Simulation summary

Experiment gives OsSi (P213) a formation enthalpy of -0.338 eV/atom (298 K).
Task: estimate the r²SCAN+rVV10, corrected for spin-orbit coupling result for B20 OsSi.
Answer: formation energy per atom -0.33 eV per atom

Task: estimate the vdW-DF-cx result for hexagonal C1 S1 Ti2 (space group P6₃/mmc, no. 194).
Answer: formation energy per atom -1.42 eV per atom

Task: estimate the r²SCANh result for monoclinic Cu1 Ga3 K2 Se6 (space group C2/c, no. 15).
Answer: formation energy per atom -1.00 eV per atom

Experimentally, Ni3 S4 (Fd-3m) has a formation enthalpy of -301.11 kJ/mol (298 K).
Q: What does vdW-DF3-opt2 give for cubic Ni3 S4 (space group Fd3̄m, no. 227)?
A: The formation energy per atom is -0.48 eV per atom.

Experiment gives SrPbO3 (Pnma) a formation enthalpy of -949.4 kJ/mol (powder, 298.15 K, isoperibol solution calorimetry in 6M HCl).
Q: What does r²SCANh give for orthorhombic SrPbO₃ (space group Pnma, no. 62)?
A: The formation energy per atom is -1.91 eV per atom.

Q: What does revPBE give for trigonal As2 Mn2 Zn1 (space group P3̄m1, no. 164)?
A: The formation energy per atom is -0.10 eV per atom.

Measurements on Ba2SiO4 (Pnma) find a formation enthalpy of -549.03 kcal/mol (298 K).
Task: estimate the BEEF-vdW result for beta-K2SO4-type Ba₂SiO₄.
Answer: formation energy per atom -3.06 eV per atom

In the lab, Zr5Si3 (P63/mcm) shows a formation enthalpy of -613 kJ/mol.
Task: estimate the MS2 result for D88 Zr₅Si₃.
Answer: formation energy per atom -0.82 eV per atom

As measured, O3 Pb2 (P21/c) has a formation enthalpy of -491.7 kJ/mol (298 K).
Task: estimate the DFT-HSE06 result for monoclinic O3 Pb2 (space group P2₁/c, no. 14).
Answer: formation energy per atom -0.91 eV per atom

As measured, NiB (Cmcm) has a formation enthalpy of -46.4 kJ/mol (orthorhombic, 298 K).
Q: What does MS2 give for NiB (space group Cmcm)?
A: The formation energy per atom is -0.17 eV per atom.

In the lab, CdSnP2 (I-42d) shows a formation enthalpy of -89.8 kJ/mol.
Q: What does r²SCAN+rVV10, corrected for spin-orbit coupling give for chalcopyrite CdSnP₂?
A: The formation energy per atom is -0.16 eV per atom.

Task: estimate the r²SCAN+rVV10 result for orthorhombic CsPbBr₃.
Answer: formation energy per atom -1.48 eV per atom

Q: What does optB88-vdW give for rhombohedral As1 Se3 Tl3 (space group R3m, no. 160)?
A: The formation energy per atom is -0.32 eV per atom.

Experimentally, Ni31Si12 (P321) has a formation enthalpy of -1850 kJ/mol.
Q: What does DFT-r2SCAN give for γ-Ni₃₁Si₁₂?
A: The formation energy per atom is -0.46 eV per atom.

Experimentally, Ni3 O6 Te1 (R3) has a formation enthalpy of -1265 kJ/mol, or -1.311 eV/atom (powder, 298 K, transpiration vapour pressure).
Task: estimate the r²SCAN0 result for rhombohedral Ni3 O6 Te1 (space group R3, no. 146).
Answer: formation energy per atom -1.61 eV per atom

In the lab, Au1 Sc1 (Pm-3m) shows a formation enthalpy of -152 kJ/mol.
Q: What does optB88-vdW give for cubic Au1 Sc1 (space group Pm3̄m, no. 221)?
A: The formation energy per atom is -0.88 eV per atom.